Computed values

At the DFT-r2SCAN level, Zr2Cu3Zn9 (Cmcm, No. 63) shows an atomic volume of 14.5 Å3/atom.
At the DFT-r2SCAN level, Hf3Au5 (P4/mmm, No. 123) shows an atomic volume of 18.6 Å3/atom.
According to DFT-r2SCAN, BaNd2Ti3O10 (Cmcm, No. 63) has an atomic volume of 13.1 Å3/atom. In experiments on BaNd2Ti3O10 (P21/m), the volume is 12.99 Å³/atom (diffraction).
According to r²SCAN+rVV10, BaTh2S5 (P2_1/c, No. 14) has an atomic volume of 24.9 Å3/atom.
At the r²SCAN+U level, LaScNpO6 (P-31c) shows an atomic volume of 15.0 Å3/atom.
At the r²SCAN+rVV10 level, C13H13BrN2O5 (P2_1, No. 4) shows an atomic volume of 9.8 Å3/atom.
According to DFT-r2SCAN, Sc4BS3 (Cmmm, No. 65) has an atomic volume of 17.2 Å3/atom.
At the DFT-r2SCAN level, WIr2Pt4 (C2/m, No. 12) shows an atomic volume of 15.0 Å3/atom.
At the DFT-r2SCAN level, Mg5PdZn4 (P4/mmm, No. 123) shows an atomic volume of 17.0 Å3/atom.
According to r²SCAN+U, RbNpSbO6 (Imma) has an atomic volume of 16.9 Å3/atom.
At the DFT-r2SCAN level, Ni3InSn5 (P6/mmm, No. 191) shows an atomic volume of 20.7 Å3/atom.
At the r²SCAN+rVV10 level, CsGaHfCl6 (P-31c, No. 163) shows an atomic volume of 35.2 Å3/atom.
According to r²SCAN+U, PbAcPuO6 (P-31c, No. 163) has an atomic volume of 16.7 Å3/atom.
At the DFT-r2SCAN level, LaPd15Bi4 (P4/mmm, No. 123) shows an atomic volume of 17.5 Å3/atom.
According to DFT-r2SCAN, SrMg2Sn2 (P4/nmm, No. 129) has an atomic volume of 28.1 Å3/atom.
According to DFT-r2SCAN, BaRh4Sn6 (I-42m) has an atomic volume of 22.1 Å3/atom.